Computed values

Within AM05, HfSnO4 (Pmmn) (remark: doubtful: it includes the strain energy of another functional's geometry) is found to have an enthalpy of formation of -2.5 eV atom⁻¹.

When BaZrO3 (Pm-3m) is measured, the formation enthalpy is -1780 kJ/mol (cubic perovskite, powder, 298.15 K, emf third-law analysis combined with binary oxide data). cubic perovskite BZO was studied in DFT-PBEsol, where its enthalpy of formation equals -3.4 eV atom⁻¹.

ordered TaAs₀.₅P₀.₅ (No. 44) was studied in MS2 (remark: doubtful: it includes the strain energy of another functional's geometry), where its enthalpy of formation equals -0.8 eV atom⁻¹.

TiSiC₂ (No. 156) (P3m1-ordered, unlike-pair fraction 12%) was studied in SevenNet-l3i5 (machine-learned potential), where its enthalpy of formation equals -0.2 eV atom⁻¹.

La₂Co₂I (No. 187) was studied in DFT-PBE, where its enthalpy of formation equals -0.6 eV atom⁻¹.

Cu₂ScAlO₄ (No. 164) was studied in DFT-PBEsol, where its enthalpy of formation equals -2.2 eV atom⁻¹.

MnCoPdNi (No. 25) was studied in MACE-MPA-0 (machine-learned potential), where its enthalpy of formation equals 0.0 eV atom⁻¹.

Within PBE+U, Eu4PdIn12 (Im-3m) is found to have an enthalpy of formation of -0.4 eV atom⁻¹.

Within DFT-PBEsol, Bi₂RuTiO₆ (No. 146) is found to have an enthalpy of formation of -1.6 eV atom⁻¹.

Hf₂P₃I₃ (No. 6) was studied in PET-OMat-S (machine-learned potential) (remark: doubtful: it includes the strain energy of another functional's geometry), where its enthalpy of formation equals -0.4 eV atom⁻¹.

Within DFT-PBE, ordered RbMg₀.₅Zn₀.₅H₃ (No. 225) (remark: doubtful: it includes the strain energy of another functional's geometry) is found to have an enthalpy of formation of -0.1 eV atom⁻¹.

TiMo2Si6 (C222) was studied in PET-OMAD-S (machine-learned potential), where its enthalpy of formation equals -0.6 eV atom⁻¹.